Simulation summary

Within HISS, Au6 Hf1 Mn1 (C2/m) is found to have a calculated band gap of 0.00 eV.
BaMg2P2 (I4/mmm) was studied in DFT (PBEsol), where its calculated band gap equals 0.53 eV.
Within hybrid DFT (HSE06), C2 Se1 Sn4 Te1 (P-6m2) is found to have a calculated band gap of 0.00 eV.
Within hybrid DFT (HSE06), B2 PtTi (Pm-3m) (at 16 GPa) is found to have a density of states within about 0.2 eV of the Fermi level of 0.815 states/eV per atom and a mean Fermi velocity of 5.959 10⁵ m/s.
Within DFT (r2SCAN), α-cristobalite GeO2 (P41212) (-2.4% uniaxial strain along [110]) is found to have a volume of 14.5 Å³/atom. Experiment gives unstrained GeO2 (P42/mnm) a volume of 9.21 Å³/atom (diffraction).
Cd1 Hg2 Mg1 Te4 (Pmm2) was studied in B3LYP, where its calculated smallest direct gap equals 1.271 eV.
B6 Cr1 Ta4 V1 (P2/m) was studied in MACE-MPA-0 (machine-learned potential), where its volume equals 11.2 Å³/atom.
Within hybrid DFT (HSE06), Ag4 Ba3 Ca1 F4 Se2 Te2 (I4mm) (+1.6% (001) biaxial strain) is found to have a lattice constant a of 6.303 Å, a lattice constant c of 18.73 Å, a density of 6.126 g/cm³, a mean distance to the nearest neighbour of 2.639 Å, a shortest distance from Ag to its first shell of neighbours of 2.776 Å and a longest distance from Ag to its first shell of neighbours of 3.223 Å.
C4H6S4 (P2_1/c) was studied in DSH, where its calculated smallest direct gap equals 2.909 eV.
In3 Sc5 (P4/mmm) was studied in DFT-LDA, where its density of states within about 0.2 eV of the Fermi level equals 1.051 states/eV per atom.
Within hybrid DFT (HSE06), α-molybdenum monoboride (+2% uniaxial strain parallel to [001]) is found to have a volume of 10.2 Å³/atom. Measurements on unstrained MoB (I41/amd) find a volume of 10.23 Å³/atom (diffraction).
Ga2 Se1 Te1 (P-3m1) (ordered P-3m1 structure with 17% unlike-atom pairs) was studied in r²SCAN0, where its calculated band gap equals 1.81 eV. In the lab, GaTe0.5Se0.5 (alloy, monoclinic, C2/m) shows a band gap of 1.8 eV (nanostructure, photoluminescence).
diiron carbide (I4/mcm) (at 12 GPa) was studied in DFT (PBEsol), where its density of states within about 0.2 eV of the Fermi level equals 0.970 states/eV per atom, its spin polarisation near the Fermi level equals -20.12 %, its largest spin moment on one atom equals 1.479 μB, its magnetocrystalline anisotropy (positive for an easy axis) equals -0.003 meV/atom, its magnetocrystalline anisotropy per volume (positive for an easy axis) equals -0.059 MJ/m³ and its orbital moment of the most magnetic element equals 0.021 μB.
Au3 In3 Ni3 Pd1 (P3m1) (-2.4% (0001) biaxial strain) was studied in WC, where its calculated band gap equals 0.00 eV.
Within vdW-DF, Al1 Hf1 Zr1 (P6_3/mmc) is found to have an elastic constant C33 of 181.3 GPa, an elastic constant C44 of 57.04 GPa, a Poisson's ratio (Hill average) of 0.284, a longitudinal speed of sound in a polycrystal of 4.729 km/s, a transverse speed of sound in a polycrystal of 2.599 km/s and an elastic Debye temperature of 313.2 K.
O8 Pb1 Sr1 Zr3 (Cm) was studied in MACE-MPA-0 (machine-learned potential), where its volume equals 16.2 Å³/atom.
Ba2 Bi1 Hf2 O9 Sc1 (Cmmm) was studied in mTASK, where its calculated smallest direct gap equals 3.362 eV.
UV2 (P6/mmm) was studied in hybrid DFT (HSE06), where its calculated band gap equals 0.00 eV.
Ag3 Au1 Ba2 Pb4 (P-4m2) was studied in BEEF-vdW, where its volume equals 30.9 Å³/atom.
LaAuSbBi (Pmm2) (-2% uniaxial strain along [001]) was studied in DFT (r2SCAN), where its density of states within about 0.2 eV of the Fermi level equals 0.346 states/eV per atom, its energy relative to the unstrained cell equals 1.107 meV/atom and its uniaxial stress, positive in tension equals -0.666 GPa.
Ti4Al2CN (P-31m) (at 15 GPa) was studied in DFT (r2SCAN), where its volume equals 12.4 Å³/atom.
Within MS-B86bl, arsenic selenide (C2/m) (at 3 GPa) is found to have a calculated band gap of 0.59 eV. Experimentally, As2Se3 (amorphous) at ambient pressure has an optical gap of 1.75 eV (approximate).
Within DFT (PBEsol), Pb5 S1 Te4 (R-3m) (+0.75% (11-20) biaxial strain) is found to have a mean electron mass of 0.13 m_e.
Within DFT (r2SCAN), Co2 Lu4 Ni1 Zn1 (R-3m) (fixed Sc4Co2NiZn cell) is found to have a density of states within about 0.2 eV of the Fermi level of 0.617 states/eV per atom, a shear modulus (Hill average) of 60.73 GPa, a Young's modulus (Hill average) of 161.6 GPa, an elastic constant C11 of 244.1 GPa, an elastic constant C12 of 121.4 GPa and an elastic constant C13 of 111.4 GPa.
O8 Sn1 V3 (P2) (+2.25% (100) biaxial strain) was studied in DFT (r2SCAN), where its volume equals 10.5 Å³/atom.
Within HSE06+BSE, Na2 O2 Sr1 (P-3m1) is found to have a refractive index at 589 nm with excitons of 1.996.
Within rev-vdW-DF2, C2 N2 S3 (Pnma) (at 2 GPa) is found to have a hole mass (harmonic mean over directions) of 2.277 m_e.
Within MACE-MPA-0+D3(BJ) (machine-learned potential), tetragonal potassium niobate ([110]–[001] shear strain: +3.6%) is found to have an energy relative to the unstrained cell of 3.193 meV/atom and a shear stress of 2.563 GPa.
2H-InAgO2 (P6_3/mmc) was studied in mBJ, where its mean electron mass equals 0.39 m_e.
Within DFT (PBEsol), Fe1 Pd6 Pt2 (C2/m) ([001]–[010] shear strain: +4.5%) is found to have a net moment of 0.54 μB/atom.
Cu1 K1 S3 U1 (Cmcm) (+1.5% [001] uniaxial strain, lateral dimensions fixed) was studied in AM05, where its density of states within about 0.4 eV of the Fermi level equals 1.025 states/eV per atom, its spin polarisation near the Fermi level equals 97.74 % and its largest spin moment on one atom equals 1.985 μB.
Within Stillinger-Weber (force field), wurtzite CdSe (P63mc) (+2.25% shear strain between [11-20] and [0001]) is found to have an energy relative to the unstrained cell of 1.265 meV/atom and a shear stress of 0.649 GPa.